PBE+U run on LuMn4B3O10 (Cm) finished: ΔHf = -2.69 eV/atom
optB88-vdW run on WMo3Te8 (Imm2), +1% uniaxial strain along [001] finished: calculated minimum direct energy gap = 0.939 eV
SevenNet-0 (machine-learned potential) run on tetragonal Co₂Ni₃Cu₃ (P4mm), (110) plane strained biaxially by +2% finished: V/N = 11.3 Å³ per atom
MACE-MPA-0 (machine-learned potential) run on orthorhombic La₃ReO₈ (Cmcm) finished: ΔHf = -3.02 eV/atom
GGA-PBEsol run on hexagonal Ta₂NbN₃ (P6̄), (0001) plane strained biaxially by -1% finished: a-axis length = 5.135 angstrom, c = 2.911 angstrom, mass per unit volume = 12.41 g/cm^3, mean distance to the closest neighbouring atom = 2.063 angstrom, minimum first-shell distance around Ta = 2.020 angstrom, maximum distance from Ta to its first-shell neighbors = 2.142 angstrom
GGA-PBE run on tetragonal LaLuAl₂O₆ (P4/mmm), external pressure of 1.5 GPa (remark: doubtful) finished: mh* (harmonic average over directions) = 0.885 mₑ
PBEsol+D3 run on GaTe, 2D slab, uniaxial strain εyy = +1%, y in-plane and ⊥ shortest lattice vector finished: mh* (harmonic average over directions) = 0.322 mₑ
MACE-MPA-0+D3(BJ) (machine-learned potential) run on rhombohedral MgGeN₂ (R3̄m), (0001) plane strained biaxially by -1% finished: lowest q = 0 optical phonon frequency ν_opt (minus sign if imaginary) = 201.6 cm⁻¹
PET-MAD-S 1.6 (machine-learned potential) run on In3P2As (Pmm2) finished: ΔHf = -0.37 eV/atom
PBE+D3(BJ) run on monoclinic As₂Se₃ (C2/m), (100) plane strained biaxially by +2% finished: strain energy per atom = 5.619 meV/atom, avg. in-plane stress (+ = tension) = 1.892 GPa
GGA-PBE run on orthorhombic ordered Sn₀.₅Si₀.₅O₂ (C222₁) finished: a-axis length = 7.432 angstrom, cell length b = 7.442 angstrom, c = 7.571 angstrom, mass per unit volume = 3.344 g/cm^3, mean distance to the closest neighbouring atom = 1.693 angstrom, minimum first-shell distance around Si = 1.640 angstrom
GGA-PBE run on 8H-ZnS (P6₃mc) finished: V/N = 20.2 Å³ per atom [expt.: volume = 19.71 Å³/atom (8-layer polytype, diffraction)]